Simulation summary

| Crystal | Space group | System | measured | Method | Remark | Result |
|---|---|---|---|---|---|---|
| rock salt SnSe | Fm-3m | -4.5% [111] uniaxial strain | - | PBEsol | - | strain energy per atom 8.351 meV atom⁻¹; uniaxial stress σ (positive in tension) -2.104 GPa |
| rock salt SnAs | - | - | - | r2SCAN | - | calculated VBM–CBM gap 0.0 eV |
| HfPt2Au | I4/mmm | +1% biaxial strain in the (001) plane | - | HSE06 | - | lowest zone-centre optic mode frequency (negative when imaginary) 110.2 cm^-1 |
| Ga3BP3Bi | Amm2 | - | - | r²SCAN+D3(BJ) | doubtful | static dielectric constant 14 |
| PbSi2Ge2 | Cm | in the unit cell of SnSi2Ge2 | - | HSE06 | - | calculated VBM–CBM gap 0.3 eV |
| Cs2LiIrCl6 | Fm-3m | - | - | PBEsol | - | ρ 4.527 g/cm3; average nearest-neighbor distance ⟨dNN⟩ 2.617 Å; lattice parameter a 9.981 Å; average distance from the Cs site to its 12 nearest neighbors 3.532 Å |
| CaY3Au4Li4 | Cm | - | - | PET-MAD-S 1.6 (machine-learned potential) | - | S-wave velocity of the polycrystalline material 1.390 km/s; θD from elastic constants 169.8 K |
| KLaF4 | P4/mmm | - | - | HSE06+BSE | doubtful | lowest direct exciton binding energy 2.371 eV; E_opt (first bright exciton) 7.012 eV; n_BSE(589 nm) 1.574 |
| Cd4SSeTe2 | P-42m | - | - | PET-OMAD-S+D3(BJ) (machine-learned potential) | - | lowest zone-centre optic mode frequency (negative when imaginary) 27.33 cm^-1 |
| τ-MnAl | P4/mmm | +1% [100] uniaxial strain | unstrained MnAl (τ, P4/mmm): ordered moment = 1.94 μB (for Mn) | r2SCAN | - | density of states within about 0.2 eV of the Fermi energy 0.518 states/eV per atom; average vF 5.270 10⁵ m/s; spin polarization near EF -45.67 %; highest spin magnetic moment among all atomic sites 2.875 μB; strain energy per atom 0.912 meV atom⁻¹; uniaxial stress σ (positive in tension) 2.082 GPa |
| ScPd2Ag | P4/mmm | - | - | PBEsol | - | electron-phonon resistivity at 300 K 13 μΩ·cm |
| L11 CuNi | - | - | - | PBEsol | doubtful | magnetic moment per atom 0.1 μ_B/atom |
| SrCu2SiS4 | I-42m | +2.4% isotropic strain within the (001) plane | - | SevenNet-0 (machine-learned potential) | without LO-TO splitting | top zone-centre optical mode 455 cm^-1 |
| CaRu2S4O2 | C2 | - | - | PBEsol | - | density of states within about 0.4 eV of the Fermi energy 0.640 states/eV per atom; highest zone-center phonon frequency of the computed cell 540.5 cm^-1 |
| K2AgRhH6 | P-3m1 | - | - | GW (G₀W₀@HSE06) | - | calculated VBM–CBM gap 4.4 eV |
| MgSO4 | I41/amd | - | MgSO4 (Pnma): volume = 11.30 Å³/atom (4 K, diffraction) | r2SCAN | - | atomic volume 10 A^3/atom |
| YAu2In | Fm-3m | on the lattice of ZrAu2In | - | HSE06 | - | density of states within about 0.2 eV of the Fermi energy 0.318 states/eV per atom |
| ordered VGe0.25Sn0.75 | P-43m | - | - | PBEsol | not the ground state | magnetic moment per atom 0.5 μ_B/atom |
| Ca2Au2PSb | P3m1 | - | - | SevenNet-l3i5 (machine-learned potential) | - | incompressibility 52 GPa |
| BiSbAlS4Br | Cm | under biaxial strain of -2.4% in the (001) plane, other dimensions fixed | - | r²SCAN+D3(BJ)-ATM | - | strain energy per atom 10.54 meV atom⁻¹; ⟨σ∥⟩ (tension positive) -3.152 GPa |
| TaSiP | P4/nmm | - | - | SG4 | - | E_form -0.8 eV atom⁻¹ |
| CdZnSi2SbP3 | P1 | - | - | PBEsol | - | harmonic average of the effective mass of holes over crystal directions 0.219 m0; VRH shear modulus G 40.10 GPa; isotropic Young's modulus in the Voigt–Reuss–Hill (VRH) scheme 102.3 GPa; highest zone-center phonon frequency of the computed cell 466.1 cm^-1; enthalpy of mixing ΔH_mix from the I-4 end members CdZnSi2P4 and CdZnSi2Sb4 36.31 meV atom⁻¹; ν (Hill average) 0.275 |
| wurtzite BP | P63mc | -1.6% [11-20] uniaxial strain | - | r2SCAN | - | strain energy per atom 4.156 meV atom⁻¹; uniaxial stress σ (positive in tension) -7.062 GPa |
| CdCN2 | R-3m | -0.75% [1-100] uniaxial strain | - | PBEsol | - | lowest zone-centre optic mode frequency (negative when imaginary) 192.4 cm^-1; average lattice thermal conductivity at 300 K 6.579 W/mK; κL perpendicular to c at 300 K 5.804 W/mK; directionally averaged lattice thermal conductivity at 300 K without isotope scattering 6.632 W/mK |
| CaRhCoP2 | I-4m2 | - | - | PBEsol | - | E_form -1.0 eV atom⁻¹ |
| ZnCd2STe2 | C222 | - | - | HSE06 | - | calculated lowest direct bandgap 1.131 eV |
| SrCdBiF | P4/nmm | +2% uniaxial strain along [110] | - | HSE06 | - | calculated lowest direct bandgap 0.879 eV; strain energy per atom 1.259 meV atom⁻¹; uniaxial stress σ (positive in tension) 0.802 GPa |
| Ti6In2C | P4/mmm | - | - | PBEsol | - | lowest zone-centre optic mode frequency (negative when imaginary) 119.5 cm^-1 |
| rhombohedral GeTe | - | - | highest zone-centre phonon = 123 cm⁻¹ (Raman) | MACE-MPA-0 (machine-learned potential) | without LO-TO splitting | top zone-centre optical mode 140 cm^-1 |
| SnPtS2Te2 | P2/m | -3.6% [100] uniaxial strain | - | rVV10 | doubtful: it relaxed to a cell whose proportions differ from the given one's by over 8% | atomic volume 25 A^3/atom |
| FeCo4Zn3 | P4/mmm | - | - | PBEsol | doubtful | ρ 9.011 g/cm3; unit-cell edge length c 11.30 Å |
| Ca2STe | R3m | - | - | PBEsol | - | lowest zone-centre optic mode frequency (negative when imaginary) 31.72 cm^-1 |